trigonal GaAlSe3 (P31c, no. 159) by DFT-HSE06 -> calculated smallest direct gap 2.28 eV
trigonal La6SnGe2S14 (P3, no. 143) by DFT-HSE06 -> calculated smallest direct gap 1.71 eV, calculated band gap with SOC 1.46 eV
wurtzite-stannite Cu2HgSiS4 by DFT-r2SCAN -> calculated smallest direct gap 0.74 eV
orthorhombic CaUZr22O24N16 (Pmm2, no. 25) by r2SCANh -> calculated smallest direct gap 3.00 eV, calculated band gap with SOC 2.74 eV, ρ_calc 5.22 g/cc, energy above the convex hull of competing phases 15 meV/atom
yttrium scandium gallium garnet (YSGG) by DFT-HSE06 -> calculated smallest direct gap 5.51 eV
orthorhombic ferric oxide (Pnnm, no. 58) by DFT-HSE06 -> calculated smallest direct gap 4.14 eV, ρ_calc 3.32 g/cc; vs measured: Fe2O3 (corundum, R-3c): smallest direct gap 2.58 eV (photoelectrochemical spectral response); Fe2O3 (hematite, R-3c): density 5200 kg/m³ (293 K)
trigonal NaNbMo2S6 (P-3, no. 147) by DFT-HSE06 -> calculated smallest direct gap 1.03 eV, calculated band gap with SOC 1.02 eV
LuWN3 (P21/m) by DFT-HSE06 -> calculated smallest direct gap 2.94 eV, calculated band gap with SOC 2.82 eV
orthorhombic Zn(NH2)F (Pmm2, no. 25) by DFT-HSE06 -> calculated smallest direct gap 4.68 eV
tetragonal CdAl2F8 (P42/n, no. 86) by DFT-HSE06 -> calculated smallest direct gap 7.56 eV
tetragonal ordered In0.5Ga0.5As (P-42c, no. 112) by DFT-HSE06 -> calculated smallest direct gap 0.78 eV, calculated band gap with SOC 0.68 eV; vs measured: In0.5Ga0.5As (alloy): band gap 0.8 eV (polycrystal, 100 K, direct, n = 5e16 to 2.5e18 cm-3, photoconductivity); In0.5Ga0.5As (alloy, F-43m): band gap 0.72 eV (polycrystal, 300 K, direct, n = 5e16 to 2.5e18 cm-3, photoconductivity)
orthorhombic BaCdTe2 (Pnma, no. 62) by DFT-r2SCAN -> calculated smallest direct gap 1.58 eV
orthorhombic TaO(AsO4) (Cmc21, no. 36) by DFT-HSE06 -> calculated smallest direct gap 5.16 eV
hexagonal barium aluminum niobate (P63mc, no. 186) by DFT-HSE06 -> calculated smallest direct gap 4.29 eV, calculated band gap with SOC 4.29 eV
TiVO4 (C2/m) by r2SCAN+U+rVV10 -> calculated smallest direct gap 0.95 eV
monoclinic Ca2BiSbO6 (P21/c, no. 14) by DFT-HSE06 -> calculated smallest direct gap 4.11 eV, calculated band gap with SOC 3.12 eV
Li3Hf7Ir7Cu3Ga3Sb4 (R3) by DFT-r2SCAN -> calculated smallest direct gap 0.98 eV
hexagonal scandium aluminate (P63cm, no. 185) by DFT-HSE06 -> calculated smallest direct gap 6.36 eV
monoclinic zinc phosphorus triselenide (C2/m, no. 12) by DFT-HSE06 -> calculated smallest direct gap 2.40 eV, calculated band gap with SOC 2.10 eV
orthorhombic strontium zinc oxide (Pnma, no. 62) by DFT-HSE06 -> calculated smallest direct gap 3.85 eV, calculated band gap with SOC 3.85 eV; vs measured: SrZnO2 (Pnma): band gap 3.95 eV (nanostructure, optical absorption edge)
cubic tin telluride (P213, no. 198) by DFT-HSE06 -> calculated smallest direct gap 1.25 eV, calculated band gap with SOC 1.12 eV; vs measured: SnTe (Fm-3m): band gap 0.2 eV; SnTe (NaCl type, Fm-3m): band gap 0.3 eV
rhombohedral Sr6Mg2Sb2Te5 (R-3m, no. 166) by DFT-HSE06 -> calculated smallest direct gap 2.38 eV, calculated band gap with SOC 1.54 eV
PtSnSe (Pca21) by DFT-HSE06 -> calculated smallest direct gap 0.90 eV, calculated band gap with SOC 0.71 eV
Zn2AsCl (I-42d) by DFT-HSE06 -> calculated smallest direct gap 2.42 eV, calculated band gap with SOC 2.26 eV
tetragonal ordered Cd0.5Zn0.5Ge0.5Si0.5N2 (I-4, no. 82) by DFT-HSE06 -> calculated smallest direct gap 3.42 eV
tetragonal KW2O4F5 (I-42m, no. 121) by HSE06+D3 -> calculated smallest direct gap 5.22 eV, calculated band gap with SOC 5.14 eV, ρ_calc 5.15 g/cc, energy above the convex hull of competing phases 43 meV/atom
triclinic K5AgPb3I12 (P1, no. 1) by HSEsol -> calculated smallest direct gap 3.53 eV, ρ_calc 4.23 g/cc, energy above the convex hull of competing phases 21 meV/atom
orthorhombic YCuMg3S5 (Pnnm, no. 58) by DFT-HSE06 -> calculated smallest direct gap 2.50 eV
triclinic K7Ga9S16 (P1, no. 1) by DFT-HSE06 -> calculated smallest direct gap 3.71 eV, calculated band gap with SOC 3.37 eV
Ca2Hf3O8 (P-1) by DFT-HSE06 -> calculated smallest direct gap 5.64 eV, ρ_calc 7.14 g/cc, energy above the convex hull of competing phases 49 meV/atom
rhombohedral ZnBe2N2 (R-3m, no. 166) by r2SCANh -> calculated smallest direct gap 2.80 eV, ρ_calc 4.19 g/cc, energy above the convex hull of competing phases 129 meV/atom
monoclinic OsAsP (P21/c, no. 14) by DFT-r2SCAN -> calculated smallest direct gap 1.12 eV